Simulation summary

| crystal | space group | case | observed | method | remark | average volume per atom [Å3/atom] |
|---|---|---|---|---|---|---|
| monoclinic ZrPtS2Se2 | P2/m | - | - | LDA+SOC | - | 20.7 |
| orthorhombic ZrSi2CGe2 | Imm2 | - | - | DFT-PBEsol | - | 18.5 |
| FeCo3 | Pm-3m | - | - | optB88-vdW | - | 11.0 |
| alpha′-Ag3In | Pm-3m | - | volume = 17.79 Å³/atom (diffraction) | DFT-r2SCAN | - | 18.4 |
| rutile tin dioxide | P42/mnm | - | volume = 11.92 Å³/atom (diffraction) | PBE+D3(BJ) | - | 12.4 |
| SiGe | P1 | at 2.5 GPa | - | AM05 | - | 18.7 |
| monoclinic In5Al3N8 | C2/m | 50% unlike-species pairs, C2/m ordering | - | DFT-r2SCAN | - | 11.0 |
| cubic cesium platinum iodide | Fm-3m | - | volume = 40.73 Å³/atom (diffraction) | DFT-PBEsol | - | 39.9 |
| rhombohedral Ru3Pb2Se2 | R-3m | - | - | MACE-MPA-0 (machine-learned potential) | - | 20.4 |
| MgGe2PbO5 | P3m1 | at 0.5 GPa | - | r²SCAN+rVV10 | doubtful: it relaxed to a cell whose proportions differ from the given one's by over 8% | 14.7 |
| rhombohedral Sn2Ge3Se3Te2 | R3m | uniaxially strained by +2.4% along [010] | - | DFT-PBEsol | - | 25.6 |
| HfZr2SiO8 | I-4 | - | - | MACE-MPA-0+D3(BJ) (machine-learned potential) | - | 10.8 |